First-principles data

NbReS2Te2 (space group Pmn21) | LAK (remark: doubtful: it includes the strain energy of another functional's geometry) | formation energy: -0.49 eV/atom
Ti2SrPbO6 (space group Fm-3m, No. 225), constrained to the BaSrTi2O6 lattice | mBJ | theoretical band gap: 2.67 eV [experiment: Pb0.5Sr0.5TiO3 (alloy): optical gap 3.55 eV (film)]
Sr3PCl3 (space group Pm-3m, No. 221) | DFT-PBE (remark: doubtful: it includes the strain energy of another functional's geometry) | formation energy: -2.07 eV/atom
HfGeO4 (space group R-3m) | DFT-PBEsol | electron effective mass: 0.37 m_e
orthorhombic barium dichloride (space group Pnma, No. 62) | PBE+D3(BJ) | formation energy: -2.76 eV/atom [experiment: formation enthalpy -858.6 kJ/mol, or -2.966 eV/atom]
HfO2 (hafnium(IV) oxide) (space group P4_2/mnm, No. 136), constrained to the TiO2 lattice | GW (G0W0 from LDA) | theoretical band gap: 6.15 eV [experiment: unstrained HfO2 (phase not stated): band gap 5.8 eV]
MgVPCl (space group P4/mmm), -1.5% biaxial strain in the (001) plane | DFT-PBEsol | magnetic moment: 0.00 μB/atom
SnSi3 (space group R3m) | GFN1-xTB (tight binding) | lowest optical phonon at the zone centre (negative if imaginary): 57.48 cm⁻¹
Ru3Mn (space group P4/mmm, No. 123), constrained to the MnNi3 lattice | DFT-PBE | mean distance to the nearest neighbour: 2.463 Å | mean distance from the Ru site to its 12 nearest neighbours: 2.525 Å
Sc3InAlN5 (space group R3m) | DFT-r2SCAN | hole mass (harmonic mean over directions): 0.535 m_e
Ge2VBiS5 (space group P3m1, No. 156), under 1.5 GPa pressure | r2SCAN+rVV10 | theoretical band gap: 0.00 eV
β-anhydrous magnesium chloride (space group P-3m1, No. 164), +1.5% biaxial strain parallel to (0001), zero out-of-plane strain | HSE06@PBE | theoretical smallest direct gap: 6.740 eV [experiment: unstrained MgCl2 (R-3m): band gap 7.5 eV (estimated from Cl K X-ray emission and absorption spectra)]
BiSbSe2Te (space group R3m, No. 160), +1.5% equibiaxial strain in (0001) | GW (G0W0 from PBE) | theoretical smallest direct gap: 0.528 eV [experiment: unstrained BiSbSe2Te (tetradymite solid solution, R-3m): band gap 0.3 eV (77 K, scanning tunneling spectroscopy)]
Ti3Mn3InP (space group Amm2) | DFT-PBEsol | density of states within about 0.2 eV of the Fermi level: 0.718 states/eV per atom | spin polarisation near the Fermi level: -17.15 % | largest spin moment on one atom: 0.635 μB
Sn4Si4C5Ge3 (space group P3m1) | vdW-DF-cx | density of states within about 0.4 eV of the Fermi level: 0.150 states/eV per atom
BiScSb2Te6, 2D form | DFT-HSE06 (remark: doubtful) | electron affinity: 3.88 eV
Zr2CaBaO6 (space group Fm-3m, No. 225) | DFT (LDA) | theoretical smallest direct gap: 3.188 eV
AlZnPdY (space group F-43m, No. 216) | MACE-MPA-0 (machine-learned potential) | bulk modulus: 92 GPa
MgGeO3 (magnesium metagermanate) (space group Cm, No. 8) | DFT-PBE | volume: 11.2 Å³/atom [experiment: MgGeO3 (C2/c): volume 10.88 Å³/atom (293 K, diffraction)]
ordered Cd0.5Zn0.5O (space group P3m1, No. 156) | DFT-PBEsol | formation energy: -1.19 eV/atom
GaBi (gallium bismide) (space group F-43m, No. 216), constrained to the GaSb lattice | DFT-PBEsol | theoretical band gap: 0.00 eV
NbTa3N4O4 (space group Cm, No. 8) | PET-OMat-S (machine-learned potential) | bulk modulus: 221 GPa
GeSi2 (space group Cm) | HSE06@PBE | theoretical band gap: 1.06 eV
β-stannous selenide, -1.5% equibiaxial strain in (010) | LAK (remark: doubtful: the gap is so narrow that the bands may be inverted) | electron effective mass: 0.21 m_e
Li8GeO6 (space group P63cm) | DFT-PBE | hole mass (harmonic mean over directions): 2.277 m_e
ScLuO3 (space group R32) | DFT-PBE | volume: 13.0 Å³/atom
Ta6Mn16Si7 (space group R-3m) | DFT-PBE | formation energy: -0.41 eV/atom
Sn3ZrSe8 (space group R-3m, No. 166) | PET-OMat-S (machine-learned potential) | volume: 27.8 Å³/atom
WIn2O6 (space group P4_2/mnm, No. 136), -2% equibiaxial strain in (001) | PET-MAD-S 1.6 (machine-learned potential) | energy relative to the unstrained cell: 9.839 meV/atom | mean in-plane stress, positive in tension: -6.567 GPa
delta-molybdenum mononitride (space group P6_3mc, No. 186), -2% equibiaxial strain in (0001) | rev-vdW-DF2 | theoretical band gap: 0.00 eV [experiment: unstrained MoN (hexagonal, ordered, P63mc): band gap 0 eV (a metal, no gap)]
Al3PAsSb (space group Cm, No. 8), +3% equibiaxial strain in (001) | DFT-PBE | theoretical band gap: 0.97 eV
AlTaO4 (aluminum orthotantalate) (space group P-4m2, No. 115), under 6 GPa pressure | GW (G0W0 from LDA) | theoretical band gap: 5.01 eV